First-principles data

Ni2In-type AlZr2 was studied in hybrid DFT (HSE06), where its frequency of the lowest Γ-point optical mode (negative values denote imaginary frequencies) equals 119.7 cm-1.

Within optPBE-vdW, Ti3N (space group Cmmm) is found to have an electronic density of states near the Fermi level (within about 0.2 eV) of 0.657 states/eV per atom and a ⟨v_F⟩ of 2.719 10⁵ m/s.

AgBC4P4 (space group P-43m) was studied in MS0, where its volume per atom equals 27.5 Å³/atom.

AlGaSe2 (space group Cm) was studied in r²SCAN+D3(BJ), where its theoretical minimum direct band gap equals 2.109 eV.

In3LuO4F4 (space group P1) was studied in DFT-PBEsol, where its static dielectric constant κ equals 12.6.

WPt2Ni (space group I-4m2) (on the lattice of TaPt2Ni) was studied in hybrid DFT (HSE06), where its theoretical electronic band gap equals 0.00 eV.

Within hybrid DFT (HSE06), BaLaPd2Ga2 (space group P-3m1) is found to have a compression modulus of 55 GPa.

NbYSi (space group P4/nmm) was studied in PBEsol+DMFT, where its largest long-lived d-shell local moment in the paramagnetic state equals 0.073 μB, its highest instantaneous on-site magnetic moment of the d electrons equals 1.724 μB and its quasiparticle mass renormalization equals 1.030.

Within DFT-PBEsol, Mo3TiSi2C6 (space group P3m1) is found to have a theoretical electronic band gap of 0.00 eV.

MgPd2Ga (space group P4/mmm) was studied in hybrid DFT (HSE06), where its theoretical electronic band gap equals 0.00 eV.

Within DFT (r2SCAN), rhombohedral Bi (space group R-3m) (+1.6% isotropic strain within the (11-20) plane) is found to have a volume per atom of 37.5 Å³/atom. Experiment gives unstrained Bi (R-3m) a volume of 34.99 Å³/atom (4 K, diffraction).

Sn2CGe (space group R3m) was studied in LAK (remark: doubtful: it includes the strain energy of another functional's geometry), where its heat of formation equals 0.68 eV per atom.

Sr2Au2GeSi (space group P4mm) was studied in HISS, where its theoretical electronic band gap equals 0.00 eV.

Within AM05, ZnLi2Ba3 (space group P4/mmm) is found to have a heat of formation of 0.01 eV per atom.

Within DFT (r2SCAN), ordered Ge1.5Si1.5C (space group Pmm2) is found to have a longest center-to-vertex distance in the Si coordination polyhedron of 2.318 Å.

CuMoFr2I6 (space group Fm-3m) was studied in r²SCAN+rVV10 (remark: not the ground state), where its volume per atom equals 37.2 Å³/atom.

Within HISS+SOC, ordered ZnS0.75Te0.25 (space group R3m) is found to have a theoretical minimum direct band gap of 1.234 eV.

Within DFT-PBEsol, AuZn2Ga (space group R3m) is found to have an orientationally averaged unscreened plasma frequency of 8.220 eV, an intraband plasma frequency ω_p (E ∥ ab) of 8.532 eV, a Drude plasma energy ħω_p along the c axis of 7.557 eV, a ρ_0λ averaged over transport directions of 9.017 10⁻¹⁶ Ω m², a resistivity–mean free path product in the basal plane of 8.472 10⁻¹⁶ Ω m² and a bulk resistivity × MFP, c direction of 10.35 10⁻¹⁶ Ω m².

Within DFT (LDA), HgSnS2 (space group P-3m1) (remark: doubtful: the gap is so narrow that the bands may be crossed or inverted) is found to have a theoretical minimum direct band gap of 0.585 eV.

Within DFT-PBEsol, AuVHf2 (space group P4/mmm) is found to have a bulk resistivity at room temperature of 35.8 micro-ohm cm.

Within PET-OMAD-S (machine-learned potential), In3NSb2 (space group I-4m2) (remark: without LO-TO splitting) is found to have a highest optical phonon frequency at Γ of 346 cm-1.

IrHf (space group Cmmm) was studied in DFT (r2SCAN), where its a-axis length equals 6.423 Å, its unit-cell parameter b equals 7.060 Å, its lattice constant c equals 3.058 Å, its crystal density equals 17.76 g/cc, its avg. NN distance r_NN equals 2.767 Å and its mean separation ⟨d⟩ between hafnium and its 14 closest neighbors equals 3.025 Å.

Ba2Mn4Pb3Ge (space group Amm2) was studied in MACE-MPA-0 (machine-learned potential) (remark: not the ground state), where its volume per atom equals 26.4 Å³/atom.

AgCuAl2 (space group I-4m2) (on the lattice of AgCuZn2) was studied in DFT (LDA), where its electronic density of states near the Fermi level (within about 0.2 eV) equals 0.342 states/eV per atom and its ⟨v_F⟩ equals 8.928 10⁵ m/s.